First-principles data

When a manganese-on-zinc substitution in ZnHgCdS<sub>3</sub> (P3m1) (biaxially strained by +2% in the ordered crystal's own (0001) plane, 1 out of 4) is calculated with optB88-vdW, the ΔE<sub>sub</sub> is 0.38 eV.
When a 2D form of Pt<sub>2</sub>SnS<sub>3</sub>Se<sub>3</sub> is calculated with DFT (r2SCAN), the unit-cell parameter a is 3.664 Å, the length of lattice vector b is 18.96 Å and the z<sub>max</sub> − z<sub>min</sub> of the atomic positions is 2.931 Å.
We ran hybrid DFT (HSE06) on a 2D form of 4H-gallium monoselenide (3-layer) and found that its theoretical E<sub>g</sub> (direct) is 2.122 eV. Experimentally, GaSe (P63mc) has a band gap of 3.5 eV (film, 1 layer, 77 K, scanning tunnelling spectroscopy).
We ran DFT (r2SCAN) on the (010) surface of dicopper tin trisulfide (Cc) (film thickness 16.9 Å) and found that its theoretical bandgap energy is 0.16 eV.
We ran DFT-PBEsol on the (10-10) surface of titanium monosulphide (P6<sub>3</sub>/mmc) (film thickness 5.6 Å) and found that its avg. NN distance r<sub>NN</sub> is 2.387 Å, its z<sub>max</sub> − z<sub>min</sub> of the slab's atomic positions is 4.689 Å and its minimum interatomic distance is 2.369 Å.
When a 2D form of SnPbSe<sub>2</sub>Te (R3m) (2-layer) is calculated with rVV10, the DOS within ~0.2 eV of E<sub>F</sub> is 0.439 states/eV per atom.
We ran DFT (LDA) on a neutral Te vacancy in a sheet of GaTe (under +2.4% of biaxial strain in its plane, 36-atom cell, Te-rich) (remark: doubtful: it includes the strain energy of another functional's geometry) and found that its defect formation energy is 2.94 eV.
When the (11-20) surface of BAlN<sub>2</sub> (P3m1) (film thickness 7.1 Å) is calculated with MS2, the ionization potential (IP) is 5.02 eV.
When the (11-20) surface of SrGaAl2As (P3m1) (8.5 Å film) is calculated with DFT-PBEsol, the ionization potential (IP) is 3.46 eV.
When the (110) surface of elemental iron (Fm-3m) (film thickness 9.6 Å) is calculated with DFT-PBE (remark: doubtful: it includes the strain energy of another functional's geometry), the E<sub>surf</sub> is 3.19 J m-2. Experimentally, Fe (phase not stated) has a mean surface energy of 2 J/m² (at elevated temperature).
When the (110) surface of Cu<sub>3</sub>Pt (Pmmm) (film thickness 4.3 Å) is calculated with DFT-PBE, the avg. NN distance r<sub>NN</sub> is 2.594 Å, the z<sub>max</sub> − z<sub>min</sub> of the slab's atomic positions is 2.155 Å and the minimum interatomic distance is 2.591 Å.
We ran DFT (r2SCAN) on a sheet of Na2ReI6 and found that its magnetic moment per atom is 0.33 μB per atom.
When the (010) surface of Zn<sub>3</sub>Hg<sub>2</sub>S<sub>4</sub>Se (Imm2) (film thickness 7.9 Å) is calculated with SCAN, the electron affinity χ is 4.31 eV.
We ran DFT-PBE on the (110) surface of ordered Mg<sub>0.75</sub>Zn<sub>0.25</sub>O (P4/mmm) (film thickness 6.4 Å) and found that its electron affinity χ is 2.60 eV.
We ran DFT-PBEsol on ordered In<sub>0.25</sub>Al<sub>0.75</sub>As (I4/mmm) and found that its DOS within ~0.4 eV of E<sub>F</sub> is 0.407 states/eV per atom.
We ran DFT-PBEsol on the (0001) surface of hcp Cu (P63/mmc) (6.2 Å film) and found that its E<sub>surf</sub> is 1.66 J m-2. When Cu (Fm-3m) is measured, the mean surface energy is 1.725 J/m² (crystal-vapor).